Calculated properties

PET-MAD-S 1.6 (machine-learned potential) predicts that GaAl3B2N6 (P3m1) has an energy of formation of -1.07 eV/atom. r²SCAN+rVV10 gives WMo3Te8 (Pm) a density of states within about 0.4 eV of the Fermi level of 0.280 states/eV per atom. LDA gives PdFe (P-3m1) a net moment of 1.54 μB/atom. As measured, Fe0.5Pd0.5 (alloy, Fm-3m) has a saturation moment per atom of 1.586 μB. PBEsol predicts that Sr2SnRuO6 (I4/m) has a density of states within about 0.2 eV of the Fermi level of 0.497 states/eV per atom, a spin polarisation near the Fermi level of -99.53 % and a largest spin moment on one atom of 1.373 μB. PBE gives In4P2AsSb (Pm) (remark: without LO-TO splitting) a top optical phonon of 288 cm-1. LDA gives K2AuInI6 (P4/mmm) (remark: doubtful) a density of states within about 0.2 eV of the Fermi level of 0.114 states/eV per atom. CHGNet 0.3.0 (machine-learned potential) predicts that HfNb4N5 (Immm) (at 10 GPa) has a volume of 10.7 Å³/atom. PET-OMat-S (machine-learned potential) predicts that CoCu2Al (R-3m) has an elastic constant C44 of 47.47 GPa, a Poisson's ratio (Hill average) of 0.348, a longitudinal speed of sound in a polycrystal of 5.308 km/s, a transverse speed of sound in a polycrystal of 2.562 km/s and an elastic Debye temperature of 370.5 K. HSE06@PBE gives a sheet of In4TeSeS2 (+1% uniaxial strain in its plane, at right angles to a shortest lattice vector) (remark: doubtful) an electron affinity of 4.27 eV. LDA predicts that Si2C3 (I-4m2) has a mean electron mass of 0.37 m_e. vdW-DF-cx gives BiSbTe3 (P2/m) (uniaxially strained by +3% along [010]) (remark: doubtful) an energy relative to the unstrained cell of 4.082 meV/atom. LDA predicts that PbZnSe2 (P-6m2) has a calculated smallest direct gap of 0.294 eV. PBE gives strontium stannate (P4/mbm) ((001) in-plane biaxial strain of -2.25%, no out-of-plane cell relaxation) a hole mass (harmonic mean over directions) of 0.992 m_e, an energy relative to the unstrained cell of 15.05 meV/atom and a mean in-plane stress, positive in tension of -7.813 GPa. HSE06@PBE gives In3GaSe4 (P3m1) a calculated smallest direct gap of 0.870 eV. SCAN predicts that TiVSi2 (Pmmm) (+3.6% shear strain between [100] and [010]) has a calculated band gap of 0.00 eV. PBEsol gives Bi2RuFeO6 (R3) (uniaxially strained by -0.8% along [0001]) (remark: doubtful) an energy relative to the unstrained cell of 0.158 meV/atom and a uniaxial stress, positive in tension of -0.479 GPa. PBEsol predicts that NbZrTi2O8 (I-4m2) has an energy of formation of -2.97 eV/atom. r2SCAN gives IrCo7 (Fmmm) a density of states within about 0.2 eV of the Fermi level of 0.767 states/eV per atom, a spin polarisation near the Fermi level of -66.33 % and a largest spin moment on one atom of 1.931 μB. PBE+U gives EuCu4Cd2In2 (P63/mmc) a largest spin moment on one atom of 6.730 μB. PBEsol predicts that Ba2SrSn3O9 (P4/mmm) (+1.5% (001) biaxial strain) has a lattice constant a of 4.166 Å, a lattice constant c of 12.21 Å, a density of 6.757 g/cm³, a mean distance to the nearest neighbour of 2.227 Å, a shortest distance from Ba to its first shell of neighbours of 2.929 Å and a longest distance from Ba to its first shell of neighbours of 2.946 Å. PBEsol predicts that Ge5C7 (Cm) has a mean distance from the C site to its 4 nearest neighbours of 1.815 Å. PBE+U gives Gd2Rh15Ga2C3 (R-3m) a volume of 15.0 Å³/atom. PBEsol gives RuFe2Pt (P4/mmm) (+1.6% uniaxial strain along [110], other dimensions held) a density of states within about 0.4 eV of the Fermi level of 1.027 states/eV per atom, a largest spin moment on one atom of 2.583 μB and a uniaxial stress, positive in tension of 6.053 GPa. rev-vdW-DF2 gives tetraphosphorus pentasulfide (P21/m) (uniaxially strained by +1.5% along [001], zero transverse strain) (remark: doubtful) a mean electron mass of 0.81 m_e.